Simulation summary

Crystal & Space group & Functional & Remark & Calculated bandgap energy [eV] & measured \\
\hline
In$_2$BAs$_3$O$_{12}$ & P6$_3$/m & r2SCANh & - & 4.7 & - \\
ScMoO$_4$ & Pbcn & r2SCAN+U & - & 1.1 & - \\
CaDy$_2$S$_4$ & I-42d & hybrid DFT (HSE06) & 4f levels left out & 3.1 & - \\
LiZn$_2$GaSe$_4$ & I-42m & G0W0 with spin-orbit coupling & - & 3.1 & - \\
Cd$_6$PdO$_8$ & Fm-3m & DFT (r2SCAN) & - & 0.6 & - \\
Nb3Cu2 & I4/mmm & r2SCAN+rVV10 & - & 0.0 & - \\
La$_3$Pd$_5$ & Cmcm & DFT (r2SCAN) & - & 0.0 & - \\
Ga$_7$AlAs$_8$ & F-43m & hybrid DFT (HSE06) & - & 1.5 & - \\
Au3PTe4 & Pmn21 & hybrid DFT (HSE06) & without spin-orbit coupling & 0.0 & - \\
dysprosium orthoferrite & Pm-3m & r2SCAN+U & 4f levels left out & 2.2 & DyFeO3 (Pnma): band gap = 2.1 eV (nanostructure) \\
(C4H3O2N2F)(C2H3OF3) & P21 & an optimally tuned hybrid & - & 6.5 & - \\
NaAgPdSe$_2$ & C2/m & hybrid DFT (HSE06) & - & 1.4 & - \\
RbAu$_3$Al$_4$ & P4/mmm & DFT (r2SCAN) & - & 0.0 & - \\
Sr$_6$SnO$_8$ & Fm-3m & hybrid DFT (HSE06) & - & 4.0 & - \\
AlTi2O5 & Cmcm & r2SCAN+U & - & 0.2 & - \\
CoIn6O12 & R-3 & hybrid DFT (HSE06) & - & 0.4 & - \\